Simulation summary

Q: What does PBEsol give for AlBN2 [No. 160] (uniaxial strain ∥ [0001]: +0.5%)?
A: The E_strain is 0.380 meV atom⁻¹ and the σ (uniaxial, tension positive) is 3.178 GPa.

Task: estimate the PBE result for D022 Al3V [No. 139] (P = 12 GPa) (remark: doubtful).
Answer: D(E) averaged from about 0.2 eV below to about 0.2 eV above EF 0.176 states/eV per atom

Task: estimate the PBEsol result for As2CdO6 [No. 162] (uniaxial strain ∥ [0001]: +2.25%).
Answer: E_strain 2.188 meV atom⁻¹ and σ (uniaxial, tension positive) 3.110 GPa

Q: What does PBEsol give for Al2Ba3Si2 [No. 71]?
A: The calculated bandgap energy is 0.00 eV.

Q: What does PBEsol give for BInN2 [No. 115] (biaxially strained by -1% in the (001) plane) (remark: doubtful)?
A: The average high-frequency dielectric constant is 8.732, the isotropic average of the lattice thermal conductivity tensor at 300 K is 47.64 W m-1 K-1, the phonon thermal conductivity perpendicular to the c-axis at 300 K is 52.94 W m-1 K-1, the lattice thermal conductivity parallel to c (300 K) is 37.03 W m-1 K-1, the isotropic average of the lattice thermal conductivity tensor at 300 K in the absence of isotopic disorder is 48.23 W m-1 K-1 and the long-wavelength index of refraction (isotropic average) is 2.955.

Task: estimate the PBEsol result for fcc Zr.
Answer: density ρ 6.811 g/cm3, average nearest-neighbor distance 3.157 angstrom, lattice parameter a 4.464 angstrom and average Zr-site bond length (12 nearest neighbors) 3.157 angstrom
In experiments on Zr (hcp, P63/mmc), the density is 6506 kg/m³.

Q: What does r²SCAN+D3(BJ) give for GeMgN2 [No. 156]?
A: The me* is 0.16 m₀.

Task: estimate the GW (G₀W₀@PBE) result for NaSe2Y [No. 166].
Answer: calculated min. direct gap 4.065 eV

Task: estimate the r2SCAN result for C2Ca [No. 139] (biaxially strained by +0.8% in the (100) plane) (remark: without LO-TO splitting).
Answer: top zone-centre optical mode 1902 cm^-1
Experiment gives unstrained C2Ca (I4/mmm) a highest zone-centre phonon of 1858 cm⁻¹ (Raman).

Task: estimate the non-SCC DFTB (tight binding) result for alpha-quartz O2Si [No. 152].
Answer: cell volume per atom 12.3 Å³/atom
In experiments on O2Si (P3121), the volume is 12.56 Å³/atom (diffraction).

Task: estimate the PBEsol result for CdF6Pt [No. 148] (remark: without LO-TO splitting).
Answer: top zone-centre optical mode 601 cm^-1

Task: estimate the WC result for wurtzite OZn [No. 186] (uniaxial strain ∥ [0001]: +2.25%) (remark: without LO-TO splitting).
Answer: top zone-centre optical mode 550 cm^-1
When OZn (P63mc) is measured, the highest zone-centre phonon is 552 cm⁻¹ (the silent B1 mode, at 10 K, by inelastic neutron scattering, on a single crystal).

Q: What does PBEsol on HSE06 bands+SOC give for ordered Mg0.5Zn0.5O [No. 160]?
A: The electron mobility averaged over all directions at 300 K is 197.8 cm² V⁻¹ s⁻¹, the μe,ab (300 K) is 196.6 cm² V⁻¹ s⁻¹, the μe,∥c (300 K) is 200.3 cm² V⁻¹ s⁻¹, the electron mobility μe in the loading direction at T = 300 K is 196.6 cm² V⁻¹ s⁻¹ and the average μe perpendicular to the stress direction at T = 300 K is 198.4 cm² V⁻¹ s⁻¹.

Task: estimate the PBEsol result for C2GeW [No. 156].
Answer: θD from the mean sound velocity 457.6 K

Task: estimate the r2SCAN result for CaF6Sn [No. 225] (cell parameters taken from CaPbF6).
Answer: calculated min. direct gap 6.261 eV

Q: What does PET-OMAD-S (machine-learned potential) give for wurtzite SeZn [No. 186]?
A: The shear modulus (VRH average) is 29.04 GPa, the Young's modulus (Voigt–Reuss–Hill average) is 75.70 GPa, the elastic stiffness constant C11 is 106.1 GPa, the elastic stiffness constant C12 is 49.11 GPa, the elastic stiffness constant C13 is 36.73 GPa and the elastic stiffness constant C33 is 120.3 GPa.
As measured, SeZn (F-43m) has a shear modulus of 28.5 GPa (polycrystal) and a Young's modulus of 70.3 GPa (polycrystal, CVD material).